Calculated properties

HSE06 run on Tl2SiTe2Se [P2_1/c, no. 14] finished: calculated band gap = 1.0 eV
HSE06+D3 run on LiYSn3Te5 [R3m] finished: calculated band gap = 0.2 eV
r²SCANh run on Ca7(CN2)3F8 [P2_1/m, no. 11] finished: calculated band gap = 4.8 eV
r²SCAN+rVV10 run on Sc3S4 [I4/mmm, no. 139] finished: calculated band gap = 0.0 eV
HSE06 run on ordered Sn0.5Ge0.5O2 [Cmmm, no. 65] finished: calculated band gap = 3.1 eV
r²SCAN+U run on Ca2FeOsO6 [Cm, no. 8] finished: calculated band gap = 1.2 eV [experiment: Ca2FeOsO6 (P21/c): band gap = 1.2 eV]
r2SCAN run on Zr5Sb3 [P63/mcm] finished: calculated band gap = 0.0 eV [experiment: band gap = 0 eV (metallic, no gap)]
HSE06 run on CsCuHfTe3 [Cmcm, no. 63] finished: calculated band gap = 0.3 eV
DD-r²SCANH with spin-orbit coupling run on InPS4 [I-4, no. 82] finished: calculated band gap = 4.0 eV [experiment: band gap = 3.44 eV]
HSE06 run on Sn2TeS3Cl2 [P1, no. 1] finished: calculated band gap = 0.3 eV
HSE06 run on AgAl3As2Te2 [P-4m2] finished: calculated band gap = 1.5 eV
HSE06 run on Cu6Cr3RhMo4O24 [P1] finished: calculated band gap = 1.8 eV